crystal  symmetry  system  theory  calculated E_g [eV]  observed
ordered TaAs0.5P0.5  Imm2, no. 44  superlattice with 1/1 periodicity  sX-LDA  0.00  -
Ru3Co2Ni  P3m1  -  HSE06  0.00  -
KBaP  F-43m  -  HSE06  1.77  -
MgO  Fm-3m, no. 225  -  r2SCAN-L  5.37  band gap 7.8 eV
Li3AgH4Se4  P2, no. 3  -  HSEsol  3.12  -
MoWB2O8  P-4, no. 81  superlattice with 2/2 periodicity  PBEsol  0.00  -
ZrSnGe2O8  Cmmm, no. 65  superlattice with 2/2 periodicity  HSE06  3.57  -
ScAlTe2  P-6m2  2 + 2 superlattice  r2SCAN  0.00  -
MnFeNi4Si2  P4/mmm, no. 123  -  PBEsol+DMFT  0.00  -
AuInGeSe2S2  P-4, no. 81  superlattice with 2/2 periodicity  r2SCAN  1.09  -
AuIn  P63/mmc, no. 194  -  HSE06  0.00  AuIn (phase not stated): band gap 0 eV (a metal, no gap)
NaLiTa2O6  R3  1 + 1 superlattice  QSGW  6.27  -